Formula	Symmetry	Case	Method	Result	experimental value
Au$_{3}$GeBi$_{2}$	I4/mmm	-	HSE12s	mean density of states in a window of roughly ±0.2 eV centred on E$_{F}$ 0.386 states/eV per atom	-
AlZnTi	P-6m2	fixed TiZnGa cell	LDA	mean density of states in a window of roughly ±0.2 eV centred on E$_{F}$ 0.438 states/eV per atom; ⟨v$_{F}$⟩ 3.604 10⁵ m/s	-
Cd$_{3}$Mg$_{2}$Te$_{5}$	R-3m	-	LDA (VWN)	mean density of states in a window of roughly ±0.2 eV centred on E$_{F}$ 0.359 states/eV per atom	-
Ag$_{3}$Ti	P6$_{3}$/mmc	+1% (0001) biaxial strain	r2SCAN-L	mean density of states in a window of roughly ±0.2 eV centred on E$_{F}$ 0.841 states/eV per atom; spin polarisation near the Fermi level 36.03 %; maximum local spin moment 1.059 Bohr magnetons	-
AuCu$_{4}$Hf	F-43m	-	r2SCAN	mean density of states in a window of roughly ±0.2 eV centred on E$_{F}$ 0.492 states/eV per atom; direction-averaged Drude plasma frequency 4.523 eV; direction-averaged resistivity scaling figure of merit (ρ$_{0λ}$) 10.89 10⁻¹⁶ Ω m²	-
Al$_{2}$ScSi$_{2}$	P-3m1	-	r2SCAN-L	mean density of states in a window of roughly ±0.2 eV centred on E$_{F}$ 0.368 states/eV per atom	-
InAlCd$_{4}$Sr$_{2}$Si$_{2}$	C2	-	LDA	mean density of states in a window of roughly ±0.2 eV centred on E$_{F}$ 0.233 states/eV per atom	-
D03 Fe3Ga	Fm-3m	+4.5% shear strain between [001] and [110]	LDA	mean density of states in a window of roughly ±0.2 eV centred on E$_{F}$ 0.956 states/eV per atom; ⟨v$_{F}$⟩ 2.251 10⁵ m/s; spin polarisation near the Fermi level -42.50 %; maximum local spin moment 2.403 Bohr magnetons	unstrained Fe3Ga (Fm-3m): ordered moment 2.5 μB (for Fe)
Ga$_{2}$TiMg	P4/mmm	-	LDA	mean density of states in a window of roughly ±0.2 eV centred on E$_{F}$ 0.359 states/eV per atom; ⟨v$_{F}$⟩ 5.399 10⁵ m/s	-
AlNiRuMn	F-43m	-	r2SCAN+SOC	mean density of states in a window of roughly ±0.2 eV centred on E$_{F}$ 0.416 states/eV per atom; maximum local spin moment 3.482 Bohr magnetons; maximum on-site orbital magnetic moment (absolute value) 0.026 Bohr magnetons	-
copper disulfide	Pnnm	-	r2SCAN	mean density of states in a window of roughly ±0.2 eV centred on E$_{F}$ 0.423 states/eV per atom; direction-averaged Drude plasma frequency 4.961 eV; direction-averaged resistivity scaling figure of merit (ρ$_{0λ}$) 12.32 10⁻¹⁶ Ω m²	-
PdMn8	I4/mmm	on the lattice of PdNi8	vdW-DF2	mean density of states in a window of roughly ±0.2 eV centred on E$_{F}$ 1.460 states/eV per atom	-
AlOsMoLi	F-43m	-	r2SCAN+SOC	mean density of states in a window of roughly ±0.2 eV centred on E$_{F}$ 0.107 states/eV per atom	-
Ti$_{2}$SSe$_{2}$Te	P3m1	-	r2SCAN+rVV10	mean density of states in a window of roughly ±0.2 eV centred on E$_{F}$ 0.325 states/eV per atom	-
PtTa	Cmcm	(010) biaxial strain, ε$_{∥}$ = +3%, ε$_{⊥}$ = 0	LDA	mean density of states in a window of roughly ±0.2 eV centred on E$_{F}$ 0.887 states/eV per atom; ⟨v$_{F}$⟩ 3.106 10⁵ m/s	-
Si$_{4}$GeSn$_{3}$	R3m	-2% (0001) biaxial strain	TM	mean density of states in a window of roughly ±0.2 eV centred on E$_{F}$ 0.213 states/eV per atom	-
Pt$_{3}$Ag$_{2}$La	Cmmm	-	r2SCAN	mean density of states in a window of roughly ±0.2 eV centred on E$_{F}$ 0.368 states/eV per atom; direction-averaged Drude plasma frequency 4.461 eV; direction-averaged resistivity scaling figure of merit (ρ$_{0λ}$) 17.41 10⁻¹⁶ Ω m²	-
Y2RuTe	R-3m	-	HSE06	mean density of states in a window of roughly ±0.2 eV centred on E$_{F}$ 0.322 states/eV per atom	-
SbGa$_{3}$N$_{2}$As$_{2}$	P3m1	-	PBEsol+D3(BJ)	mean density of states in a window of roughly ±0.2 eV centred on E$_{F}$ 0.213 states/eV per atom	-
GeSc2STe3	R3m	+1% biaxial strain in the (0001) plane	LDA (VWN)	mean density of states in a window of roughly ±0.2 eV centred on E$_{F}$ 0.275 states/eV per atom	-
Zn$_{2}$TiZrSi$_{4}$	P4mm	fixed ZrTiCu$_{2}$Si$_{4}$ cell	HSE03	mean density of states in a window of roughly ±0.2 eV centred on E$_{F}$ 0.287 states/eV per atom	-
Ru$_{3}$CuNi$_{2}$Pt$_{2}$	Fmmm	-	LDA	mean density of states in a window of roughly ±0.2 eV centred on E$_{F}$ 1.540 states/eV per atom	-
PdZr$_{2}$Sb$_{3}$	P-4m2	-	SCAN	mean density of states in a window of roughly ±0.2 eV centred on E$_{F}$ 0.498 states/eV per atom	-
CuAg	Pm-3m	fixed PdCu cell	PBEsol+SOC	mean density of states in a window of roughly ±0.2 eV centred on E$_{F}$ 0.292 states/eV per atom	-